Computed values

Compound & Symmetry & Case & lab value & Functional & Remark & Result \\
\hline
WMo3S4Se4 & Cm & +4.5% uniaxial strain along [001] & - & r2SCAN+rVV10 & - & calculated smallest direct gap 1.357 eV \\
rock-salt LaSe & Fm-3m & - & - & MS2 & without LO-TO splitting & highest zone-center phonon frequency 184 cm⁻¹ \\
MgRbHBr$_{2}$ & Pmmm, no. 47 & - & - & PBEsol & - & lattice constant a 3.856 Å; lattice constant b 4.017 Å; lattice constant c 7.728 Å; density 3.754 g/cm³; mean distance to the nearest neighbour 2.557 Å \\
gamma-Nb4N3 & I4/mmm & - & - & PBEsol & - & density of states within about 0.2 eV of the Fermi level 0.407 states/eV per atom \\
TiHfSi$_{2}$C$_{4}$ & P3m1, no. 156 & +1.5% biaxial strain in the (0001) plane & - & PET-OMAD-S (machine-learned potential) & - & volume 12.6 Å³ per atom \\
MgCoO2 & P3m1 & - & - & r2SCAN & not the ground state & largest spin moment on one atom 2.644 μB \\
ZnMg$_{4}$O$_{5}$ & I4/m, no. 87 & -2% biaxial strain in the (001) plane & - & PBEsol & - & calculated smallest direct gap 4.049 eV \\
51R-SiC & R3m & +1% biaxial strain in the (0001) plane & unstrained SiC (51-layer polytype, R3m): volume = 10.34 Å³/atom (diffraction) & Tersoff (force field) & - & volume 10.3 Å³ per atom \\
FeCoNi & Imm2 & - & - & PBEsol & - & volume 10.7 Å³ per atom \\
ZnPtZr$_{4}$ & C2/m, no. 12 & +3% uniaxial strain along [100] & - & PET-OMat-S (machine-learned potential) & - & volume 20.4 Å³ per atom \\
NiPt$_{2}$ZrGe$_{4}$ & Pm, no. 6 & -1% uniaxial strain along [010] & - & PET-OMat-S (machine-learned potential) & - & volume 17.1 Å³ per atom \\
Ti$_{2}$BaSrO$_{6}$ & Amm2, no. 38 & - & - & PBE & without LO-TO splitting & highest zone-center phonon frequency 687 cm⁻¹ \\
Si5C3 & P-43m & on the lattice of Ge5C3 & - & PBEsol & - & mean distance to the nearest neighbour 2.080 Å; mean distance from the Si site to its 4 nearest neighbours 2.137 Å \\
InAlAsBi & P3m1, no. 156 & on the lattice of InAlAsSb & - & r2SCAN & - & lowest optical phonon at the zone centre (negative if imaginary) 21.12 cm⁻¹ \\
MoW$_{2}$O$_{9}$ & Cmmm, no. 65 & +2.4% uniaxial strain along [010] & - & HSE06@PBE & - & calculated smallest direct gap 2.533 eV \\
zinc-blende GaSb & F-43m & +1.6% biaxial strain in the (110) plane & unstrained GaSb (cubic, F-43m): band gap = 0.7 eV (300 K) & PBE+D4 & - & calculated band gap 0.00 eV \\
GeSi$_{2}$O$_{6}$ & C2, no. 5 & +2% uniaxial strain along [001], other dimensions held & - & PET-OMAD-S (machine-learned potential) & - & energy relative to the unstrained cell 1.551 meV/atom; uniaxial stress, positive in tension 1.855 GPa \\
Ni4FeDy & P-6m2 & - & - & PBEsol & - & formation energy -0.24 eV per atom \\
GaAlCs$_{2}$S$_{4}$ & C2, no. 5 & +1.2% biaxial strain in the (001) plane & - & HSE06@PBE & - & calculated smallest direct gap 4.260 eV \\
orthorhombic perovskite calcium manganate & - & - & optical gap = 1.55 eV (at room temperature, from the onset of optical conductivity) & HSE06 & not the ground state & calculated band gap 1.72 eV \\
cubic perovskite strontium cobaltite & - & -1.6% biaxial strain in the (001) plane & unstrained SrCoO3 (Pm-3m): volume = 11.23 Å³/atom (diffraction) & PBE & - & volume 11.1 Å³ per atom \\
NiCo$_{2}$HfSi$_{4}$ & Pm, no. 6 & - & - & r2SCAN & - & density 7.557 g/cm³; mean distance to the nearest neighbour 2.335 Å; lattice constant a 4.699 Å; lattice constant b 3.725 Å; lattice constant c 5.907 Å; β of the conventional cell 96.69 ° \\
AlInPSb & Pmm2, no. 25 & +2% biaxial strain in the (001) plane, other dimensions held & - & PBE & - & lowest optical phonon at the zone centre (negative if imaginary) 67.89 cm⁻¹ \\
LiK$_{3}$Cs$_{2}$O$_{2}$Te & P$\bar{4}$m2, no. 115 & - & - & MS2 & doubtful: it includes the strain energy of another functional's geometry & formation energy -1.11 eV per atom \\